First-principles data

Task: estimate the optB88-vdW result for Cu2Zn2Ge (space group P-3m1).
Answer: theoretical band gap 0.00 eV

Task: estimate the HSE06 result for Ni4In3Sn3 (space group P2/m) ((1+1) SL).
Answer: theoretical band gap 0.00 eV

Task: estimate the r2SCAN result for strontium trisulfide (space group Aea2).
Answer: theoretical band gap 1.36 eV

Task: estimate the HSEsol result for CrMoP2 (space group P-3m1) (1 + 1 superlattice).
Answer: theoretical band gap 0.00 eV

Q: What does B3PW91 give for GaBiAl2O6 (space group R3) ((2+2) SL)?
A: The theoretical band gap is 3.96 eV.

Q: What does SOGGA give for IrGe (space group P63/mmc)?
A: The theoretical band gap is 0.00 eV.
Experimentally, IrGe (B13, MnP type, Pnma) has a band gap of 0 eV (a metal, no gap).

Task: estimate the WC result for ScNi4Au (space group F-43m).
Answer: theoretical band gap 0.00 eV

Task: estimate the r2SCAN+D3(BJ) result for BaSrIn2Sn2H2 (space group Pm) ((1+1) SL).
Answer: theoretical band gap 0.60 eV

Task: estimate the DD-r2SCANH result for LaYZn2As2O2 (space group P21/m) ((2+2) SL).
Answer: theoretical band gap 1.66 eV

Task: estimate the rSCAN result for AgBi (space group Pmma).
Answer: theoretical band gap 0.00 eV
When AgBi (phase not stated) is measured, the band gap is 0 eV (a metal, no gap).

Q: What does PBEsol+SOC give for SmAgPb (space group P63mc)?
A: The theoretical band gap is 0.00 eV.

Q: What does r2SCAN give for SrCaCo4Ga4 (space group F222) ((1+1) SL) (remark: doubtful: the gap is so narrow that the bands may be crossed or inverted)?
A: The theoretical band gap is 0.12 eV.

Q: What does r2SCAN+rVV10 give for SnSeS (space group P3m1) ((3+3) SL)?
A: The theoretical band gap is 0.97 eV.
Experiment gives SnSeS (alloy, P-3m1) a band gap of 1.59 eV (nanostructure, diffuse reflectance).

Q: What does HSE06 give for ordered InAs0.5P0.5 (space group P4/mmm) ((1+1) SL)?
A: The theoretical band gap is 0.00 eV.

Q: What does TASK give for ordered ZnTe0.5Se0.5 (space group I-42d)?
A: The theoretical band gap is 2.54 eV.
Measurements on ZnTe0.5Se0.5 (alloy, F-43m) find a band gap of 2.3 eV.

Q: What does vdW-DF-C09 give for Hf4InGaC2 (space group R-3m) (1 + 1 superlattice)?
A: The theoretical band gap is 0.00 eV.